According to GW (G0W0 from r²SCAN), Al6Si5 (space group R-3c) has a calculated band gap of 0.90 eV.
At the r²SCAN+rVV10 level, AlSnTe3 (space group P-31m) (-1% biaxial strain in the (0001) plane) shows a strain normal to the (0001) plane of 0.557 %.
At the HSE06 hybrid DFT level, CaLiP (space group P63/mmc) shows a formation energy of -1.11 eV per atom.
According to PET-OMat-S (machine-learned potential), CsSbTe2 (space group R3m) has a lowest optical phonon at the zone centre (negative if imaginary) of 41.98 cm⁻¹.
At the HSE06 hybrid DFT level, InAlN2 (space group Pmn21) shows a calculated smallest direct gap of 2.212 eV. In the lab, Al0.5In0.5N (alloy, wurtzite, P63mc) shows an optical gap of 2.56 eV (film, sputtered on sapphire, degenerate n-type 10^20-10^21 cm-3, Burstein-Moss shifted).
At the MACE-MPA-0 (machine-learned potential) level, RbLuIn2I6 (space group R3) shows a shear modulus (Hill average) of 2.16 GPa, a Young's modulus (Hill average) of 5.95 GPa, an elastic constant C11 of 13.36 GPa, an elastic constant C12 of 10.25 GPa, an elastic constant C13 of 5.65 GPa and an elastic constant C33 of 7.74 GPa.
According to WC, BaPtSeO6 (space group P312) has a calculated band gap of 1.97 eV.
At the DFT (PBEsol) level, YSc2InN4 (space group I-4m2) (remark: doubtful) shows a mean electronic relative permittivity of 10.56 and a long-wavelength refractive index (mean over directions) of 3.250.
At the DFT (PBEsol) level, Sn2PbSi (space group P-6m2) (uniaxial strain ∥ [0001]: -1%) (remark: without LO-TO splitting) shows a highest zone-center phonon of 406 cm⁻¹.
According to mBEEF, chalcopyrite MgSiAs2 (space group I-42d) has a volume of 23.3 Å³ per atom.
At the r2SCAN meta-GGA level, CaGa2O4 (space group Cmcm) (lattice parameters set to CaIn2O4 values) (remark: without LO-TO splitting) shows a highest zone-center phonon of 526 cm⁻¹.
At the DFT (PBEsol) level, InTi3Ag2 (space group P4/mmm) shows a calculated band gap of 0.00 eV.
At the r²SCAN+D3(BJ) level, Pt5Se6Te4 (space group P3m1) shows a lattice constant a of 3.876 Å, a lattice constant c of 25.43 Å, a density of 9.835 g/cm³, a mean distance to the nearest neighbour of 2.586 Å, a shortest distance from Se to its first shell of neighbours of 2.552 Å and a longest distance from Se to its first shell of neighbours of 2.575 Å.
At the r2SCAN meta-GGA level, ZrAl2Si2 (space group P-3m1) shows a density of 3.688 g/cm³, a mean distance to the nearest neighbour of 2.529 Å, a lattice constant a of 4.138 Å, a lattice constant c of 6.113 Å and a mean distance from the Zr site to its 6 nearest neighbours of 2.834 Å.
At the r2SCAN meta-GGA level, Au10ZnAg (space group C2/m) shows a mean distance from Ag to its 12 nearest neighbours of 2.900 Å and a mean distance from Zn to its 12 nearest neighbours of 2.871 Å.
At the SOGGA level, SnPtGe (space group F-43m) shows a bulk modulus of 123 GPa.
At the PET-OMAD-S (machine-learned potential) level, TaRe2MoP4 (space group P3m1) shows an elastic constant C44 of 158.9 GPa, a Poisson's ratio (Hill average) of 0.331, a longitudinal speed of sound in a polycrystal of 5.612 km/s, a transverse speed of sound in a polycrystal of 2.818 km/s and an elastic Debye temperature of 387.4 K.
At the SCAN+rVV10 level, Na6OSI2 (space group Fm-3m) shows a formation energy of -1.47 eV per atom.
According to DFT-LDA, Cs2AuAs (space group Cmcm) (remark: doubtful: it includes the strain energy of another functional's geometry) has a formation energy of -0.51 eV per atom.
At the r2SCAN meta-GGA level, RuCoAl (space group Cmcm) (ε_biax = +1.6% in the (001) plane, all other strains zero) shows a calculated band gap of 0.00 eV.
At the AM05 level, GaPO4 (space group F-43m) shows a calculated band gap of 4.62 eV. Experiment gives GaPO4 (P3121) a band gap of 7.1 eV.
According to r2SCAN meta-GGA, LaCu2InO4 (space group P-3m1) has a volume of 16.0 Å³ per atom.
According to optB86b-vdW, FrCsTiCl6 (space group F-43m) has a calculated smallest direct gap of 2.237 eV.
According to HSE06 hybrid DFT, Ta5Mo (space group P4/mmm) has a density of states within about 0.2 eV of the Fermi level of 0.924 states/eV per atom.
According to HSE06 hybrid DFT, Na2AgCl3 (space group Immm) (-2% equibiaxial strain in (001)) has a lattice constant a of 3.921 Å, a lattice constant b of 5.517 Å, a lattice constant c of 12.15 Å, a density of 3.287 g/cm³, a mean distance to the nearest neighbour of 2.759 Å and a shortest distance from Cl to its first shell of neighbours of 2.759 Å.
At the DFT (PBEsol) level, Ga2Te2S (space group Cc) shows a longitudinal speed of sound in a polycrystal of 3.030 km/s, a transverse speed of sound in a polycrystal of 1.802 km/s and an elastic Debye temperature of 193.0 K.
At the DFT-LDA level, wurtzite BeO (space group P63mc) (+2% equibiaxial strain in (10-10)) (remark: without LO-TO splitting) shows a highest zone-center phonon of 874 cm⁻¹. When unstrained BeO (bromellite, P63mc) is measured, the highest zone-centre phonon is 1097 cm⁻¹ (Raman).
According to HSE06 hybrid DFT, GaAlB2N4 (space group Amm2) (-1.6% equibiaxial strain in (001)) has a calculated smallest direct gap of 4.623 eV.
According to rVV10, TiSnTaSe6 (space group P3m1) (-2% biaxial strain in the (10-10) plane) has a density of states within about 0.2 eV of the Fermi level of 0.376 states/eV per atom, an energy relative to the unstrained cell of 5.216 meV/atom and a mean in-plane stress, positive in tension of -1.837 GPa.
According to AM05, WC-type MoC (+2% equibiaxial strain in (0001)) has a density of states within about 0.2 eV of the Fermi level of 0.221 states/eV per atom, a mean Fermi velocity of 5.671 10⁵ m/s, an energy relative to the unstrained cell of 18.88 meV/atom and a mean in-plane stress, positive in tension of 14.91 GPa.
At the SevenNet-0 (machine-learned potential) level, NiAuSn (space group I4/mmm) (uniaxial strain ∥ [100]: -1.5%) (remark: without LO-TO splitting) shows a highest zone-center phonon of 184 cm⁻¹.
According to TM, Pt2AgAu5 (space group I4/mmm) (uniaxial strain ∥ [110]: -2%) has a density of states within about 0.2 eV of the Fermi level of 0.410 states/eV per atom, an energy relative to the unstrained cell of 0.913 meV/atom and a uniaxial stress, positive in tension of -0.933 GPa.